Calculated properties

With PET-OMAD-S (machine-learned potential), we obtain for Li3Au (space group Fm-3m) a shear modulus (Hill average) of 12.13 GPa, a Young's modulus (Hill average) of 32.80 GPa, an elastic constant C11 of 40.55 GPa, an elastic constant C12 of 35.14 GPa, an elastic constant C44 of 28.75 GPa and a Poisson's ratio (Hill average) of 0.352.
Calculations on BN (space group F-43m) with AM05 yield a calculated band gap of 4.30 eV. In experiments on BN (F-43m), the band gap is 6.4 eV (zincblende, 300 K).
Calculations on MnTe (space group P6_3/mmc) (16 GPa) with DFT (PBE) (remark: doubtful: a missing or small moment may come from starting with too little spin, or none) yield a density of states at the Fermi level of 0.818 states/eV per atom and a mean Fermi velocity of 3.566 10⁵ m/s.
Calculations on PtNi3GeSi3 (space group Pm) with DFT (PBEsol) yield a mean distance from the Pt site to its 10 nearest neighbours of 2.583 Å.
Calculations on In4GaAs3Sb2 (space group Cm) (under biaxial strain of +0.8% in the (010) plane) with DFT (PBEsol) yield a lattice constant a of 14.61 Å, a lattice constant b of 4.346 Å, a lattice constant c of 10.76 Å, a density of 5.570 g/cm³, a mean distance to the nearest neighbour of 2.624 Å and a shortest distance from Sb to its first shell of neighbours of 2.668 Å.
Calculations on KYPt2Bi2 (space group Pmm2) with DFT (PBE) yield a volume of 26.2 Å³ per atom.
With PBE0, we obtain for RbSnBr3 (space group Pm-3m) (+1% biaxial strain in the (111) plane, other dimensions held) a calculated band gap of 2.20 eV.
Calculations on CdSn5Se6 (space group Cmm2) with DFT-LDA yield a lattice constant a of 7.360 Å, a lattice constant b of 21.45 Å, a lattice constant c of 3.873 Å, a density of 6.407 g/cm³ and a mean distance to the nearest neighbour of 2.808 Å.
With HSE06@PBE, we obtain for MgIr2O4 (space group Fd-3m) (under biaxial strain of +1% in the (001) plane) a calculated smallest direct gap of 2.653 eV.
Calculations on 3R-CuAlO2 with r2SCAN meta-GGA yield a calculated smallest direct gap of 2.898 eV.
With r2SCAN meta-GGA, we obtain for Sn2ZrTiO6 (space group Pmm2) (-3% uniaxial strain along [010]) (remark: doubtful) a hole mass (harmonic mean over directions) of 0.487 m_e.
With DFT (PBE), we obtain for ZnSiN2 (space group R3m) (uniaxially strained by -2.25% along [11-20]) a volume of 10.7 Å³ per atom.
With r²SCAN+rVV10, we obtain for a sheet of TiVPbS6 (on the lattice of TiVSnS6) a work function of 6.12 eV.
Calculations on PtSi (space group P2_13) with DFT (PBEsol) yield a density of 12.60 g/cm³, a mean distance to the nearest neighbour of 2.446 Å, a lattice constant a of 4.900 Å and a mean distance from the Pt site to its 7 nearest neighbours of 2.613 Å. In experiments on PtSi (MnP type, Pnma), the density is 12.394 g/cm³ (X-ray density).
Calculations on Sb2Se3 (space group Pnma) with CHGNet 0.3.0+D3(BJ) (machine-learned potential) yield a volume of 24.5 Å³ per atom. Measurements on it find a volume of 27.09 Å³/atom (diffraction).
With DFT (PBE), we obtain for NaLiZr4O8 (space group F-43m) a volume of 13.8 Å³ per atom.
Calculations on In8N5P3 (space group P3m1) with r2SCAN meta-GGA yield a lattice constant a of 3.772 Å, a lattice constant c of 24.66 Å, a density of 5.911 g/cm³ and a mean distance to the nearest neighbour of 2.266 Å.
With PBE+U, we obtain for GdVO3 (space group P2_1/c) a magnetic moment of 0.00 μB per atom.
With PET-OMat-S+D3(BJ) (machine-learned potential), we obtain for ordered W0.25Mo0.75S2 (space group Cmcm) a volume of 17.5 Å³ per atom.
With r2SCAN meta-GGA, we obtain for Nb5C6 (space group P6_3/mcm) a lattice constant a of 5.499 Å, a lattice constant c of 10.10 Å, a density of 6.741 g/cm³ and a mean distance to the nearest neighbour of 2.212 Å.
Calculations on Ti3NbC4 (space group R-3m) with MACE-MPA-0 (machine-learned potential) (remark: without LO-TO splitting) yield a highest zone-center phonon of 708 cm⁻¹.
With DFT-LDA, we obtain for RhMnS4 (space group P2_1/c) (remark: doubtful) a density of states within about 0.4 eV of the Fermi level of 0.181 states/eV per atom.
Calculations on ordered Sn1.5Ge0.5C (space group I-4m2) (uniaxially strained by +2% along [110]) with PET-OMAD-S (machine-learned potential) yield an energy relative to the unstrained cell of 2.407 meV/atom and a uniaxial stress, positive in tension of 1.987 GPa.
With DFT (PBE), we obtain for a two-dimensional structure of HfTiS2Se2 (+0.5% uniaxial strain along the shortest lattice vector) (remark: doubtful) an ionization energy of 5.67 eV.
Calculations on IrCu4Al7 (space group Pmmm) with r2SCAN meta-GGA (remark: doubtful: it includes the strain energy of another functional's geometry) yield a formation energy of -0.21 eV per atom.
With DFT (PBE), we obtain for AgTaP2 (space group R-3m) a density of states within about 0.2 eV of the Fermi level of 0.358 states/eV per atom and a mean Fermi velocity of 3.811 10⁵ m/s.
With PW91, we obtain for Li2PdIn (space group F-43m) (remark: without LO-TO splitting) a highest zone-center phonon of 379 cm⁻¹.
With rev-vdW-DF2, we obtain for rock-salt LiCl (space group Fm-3m) a volume of 16.7 Å³ per atom. In the lab, LiCl (Fm-3m) shows a volume of 17.00 Å³/atom (diffraction).
Calculations on MoSeTe (space group P-6m2) (under biaxial strain of -1.5% in the (0001) plane) with PBE+D3(BJ) yield a strain normal to the (0001) plane of 0.657 %.
With PW91, we obtain for CdPbSeTe (space group Pmm2) a calculated band gap of 0.47 eV.
With HSE06 hybrid DFT, we obtain for a two-dimensional structure of InOCl a calculated smallest direct gap of 4.223 eV.
Calculations on Hf2N2S (space group Immm) with GW (G0W0@PBEsol) yield a calculated band gap of 2.99 eV.